Computed values

crystal, space group, system, lab value, functional, remark, result
La3YAl4O12, Im-3m, -, -, GGA-PBEsol, -, lattice constant a 7.504 Å; density 6.332 g/cm³; mean distance to the nearest neighbour 2.030 Å
monoclinic Ge3TiO8, "C2/m, #12", -, -, WC, -, calculated band gap 1.69 eV
hexagonal titanium niobium nitride (TiNbN2), "P-6m2, #187", +3% uniaxial strain along [0001], -, r²SCAN, -, density of states within about 0.2 eV of the Fermi level 0.429 states/eV per atom; mean Fermi velocity 3.615 10⁵ m/s
rhombohedral Sb, -, -, "shear modulus 20 GPa (trigonal), Young's modulus 77.9 GPa (as-cast), C11 101.3 GPa (single crystal, 295 K), C12 32.2 GPa (α-As type), C13 29.2 GPa (single crystal, 295 K), C33 42.7 GPa (trigonal, single crystal, 298 K, adiabatic)", GGA-PBE, -, shear modulus (Hill average) 23.27 GPa; Young's modulus (Hill average) 56.80 GPa; elastic constant C11 88.23 GPa; elastic constant C12 23.60 GPa; elastic constant C13 19.65 GPa; elastic constant C33 34.67 GPa
cubic cadmium chloride (CdCl2), "Fm-3m, #225", -, -, PBEsol+D3(BJ), doubtful: it includes the strain energy of another functional's geometry, energy relative to the R-3m structure 185.8 meV/atom
monoclinic ordered AlAs0.75Sb0.25, "Cm, #8", -, -, GGA-PBE, -, mean electron mass 0.11 electron masses
rhombohedral ordered Cd0.5Mg0.5S0.5Se0.5, "R3m, #160", -, -, r²SCAN, doubtful: it includes the strain energy of another functional's geometry, energy of formation -1.16 eV per atom
rhombohedral Ag-Co-Al compound AgCoAl, "R3m, #160", -, -, GGA-PBE, -, calculated band gap 0.00 eV
tetragonal strontium titanium lead oxide (Sr2TiPbO6), "P4/mmm, #123", -, -, GGA-PBE, doubtful: it includes the strain energy of another functional's geometry, energy of formation -2.32 eV per atom
GaAl2BN4, Pm, -, -, GGA-PBE, -, lattice constant a 4.859 Å; lattice constant b 3.020 Å; lattice constant c 5.271 Å; density 4.090 g/cm³; mean distance to the nearest neighbour 1.749 Å; β of the conventional cell 90.33 °
alpha-CsCl, Pm-3m, -, band gap 8.3 eV, GW (G0W0 from PBE), -, calculated smallest direct gap 7.473 eV
wurtzite GaN, P63mc, +0.8% biaxial strain in the (11-20) plane, -, Stillinger-Weber (force field), -, "energy relative to the unstrained cell 1.767 meV/atom; mean in-plane stress, positive in tension 3.057 GPa"